Zr3C2Sn (P63/mmc): theory against experiment

Lattice constant c
- expt.: 19.876 Å (polycrystal)
- calculated, DFT (r2SCAN): 20.01 Å

Lattice constant a
- expt.: 3.359 Å
- expt.: 3.36 Å
- expt.: 3.358 Å (polycrystal)
- calculated, DFT (r2SCAN): 3.37 Å